{"compound": "TiAl5", "space_group": "C2/m", "system": "(010) surface, 12.8 Å film", "method": "GGA-PBEsol", "near-Fermi-level density of states (DOS, window half-width ≈ 0.2 eV) [states/eV per atom]": 0.587}
{"compound": "Sc₆RuCo(1 0 0)", "space_group": "I4/mmm, tetragonal", "system": "6.7 Å thick layer", "method": "HSE", "near-Fermi-level density of states (DOS, window half-width ≈ 0.2 eV) [states/eV per atom]": 0.554, "spin polarization around the Fermi energy [%]": 40.92, "largest on-site spin moment [μB]": 1.659}
{"compound": "ZrAuIn(112̄0)", "space_group": "P6₃/mmc, hexagonal", "system": "7.2 Å thick layer", "method": "GGA-PBEsol", "near-Fermi-level density of states (DOS, window half-width ≈ 0.2 eV) [states/eV per atom]": 1.007}
{"compound": "Ir₅Pt", "space_group": "Cmmm, orthorhombic", "method": "HSEsol", "near-Fermi-level density of states (DOS, window half-width ≈ 0.2 eV) [states/eV per atom]": 0.771}
{"compound": "KMnSb", "space_group": "P4/nmm", "method": "r²SCAN", "remark": "not the ground state", "near-Fermi-level density of states (DOS, window half-width ≈ 0.2 eV) [states/eV per atom]": 0.475, "spin polarization around the Fermi energy [%]": -49.97, "largest on-site spin moment [μB]": 4.165, "lab value": "ordered moment 4 μB (for Mn, 11 K, neutron powder diffraction)"}
{"compound": "indium bismuthide(1 0 1)", "space_group": "P4/nmm, tetragonal", "system": "6.9 Å thick layer", "method": "GGA-PBEsol", "remark": "doubtful", "near-Fermi-level density of states (DOS, window half-width ≈ 0.2 eV) [states/eV per atom]": 0.181}
{"compound": "HfZrCuSi4", "system": "(001) film, about 7 Å thick (on the ordered crystal's own axes), with Au for the outermost Cu", "method": "SG4", "remark": "doubtful", "near-Fermi-level density of states (DOS, window half-width ≈ 0.2 eV) [states/eV per atom]": 0.562}
{"compound": "HfV6Sn6", "space_group": "P6/mmm", "system": "(10-11) surface, 8.3 Å film", "method": "r²SCAN", "near-Fermi-level density of states (DOS, window half-width ≈ 0.2 eV) [states/eV per atom]": 0.628}
{"compound": "Y2Pd2In", "space_group": "P4/mbm", "method": "r²SCAN", "remark": "doubtful", "near-Fermi-level density of states (DOS, window half-width ≈ 0.2 eV) [states/eV per atom]": 0.440}
{"compound": "Mn2Ga2Si", "space_group": "P-3m1", "system": "(0001) surface, 10.0 Å film", "method": "r²SCAN", "near-Fermi-level density of states (DOS, window half-width ≈ 0.2 eV) [states/eV per atom]": 0.527, "spin polarization around the Fermi energy [%]": -52.66, "largest on-site spin moment [μB]": 3.448}
{"compound": "Pt5NiCu4", "space_group": "P4/mmm", "system": "(110) surface, 5.8 Å film", "method": "HSE", "remark": "doubtful", "near-Fermi-level density of states (DOS, window half-width ≈ 0.2 eV) [states/eV per atom]": 0.348}
{"compound": "BaLa₈Ir₄(1 1 0)", "space_group": "C2/m, monoclinic", "system": "8.2 Å thick layer", "method": "GGA-PBEsol", "near-Fermi-level density of states (DOS, window half-width ≈ 0.2 eV) [states/eV per atom]": 0.912}
{"compound": "Fe₃Ni₄(0 0 1)", "space_group": "Immm, orthorhombic", "system": "8.7 Å thick layer", "method": "GGA-PBEsol", "near-Fermi-level density of states (DOS, window half-width ≈ 0.2 eV) [states/eV per atom]": 0.907, "spin polarization around the Fermi energy [%]": -60.50, "largest on-site spin moment [μB]": 2.647}
{"compound": "Hf₂Ti₂C₃N(112̄0)", "space_group": "R3̄m, rhombohedral", "system": "7.9 Å thick layer", "method": "HISS", "near-Fermi-level density of states (DOS, window half-width ≈ 0.2 eV) [states/eV per atom]": 0.191}
{"compound": "In2GaTe3", "space_group": "I4/mmm", "method": "GGA-PBEsol", "near-Fermi-level density of states (DOS, window half-width ≈ 0.2 eV) [states/eV per atom]": 0.439, "Voigt–Reuss–Hill shear modulus [GPa]": 20.39, "Young's modulus E in the Hill approximation [GPa]": 54.00, "C11 [GPa]": 75.05, "C12 [GPa]": 46.90, "C13 [GPa]": 28.27}
{"compound": "RuNi₄Al₅", "space_group": "C2/m, monoclinic", "method": "HSE12s", "near-Fermi-level density of states (DOS, window half-width ≈ 0.2 eV) [states/eV per atom]": 0.324}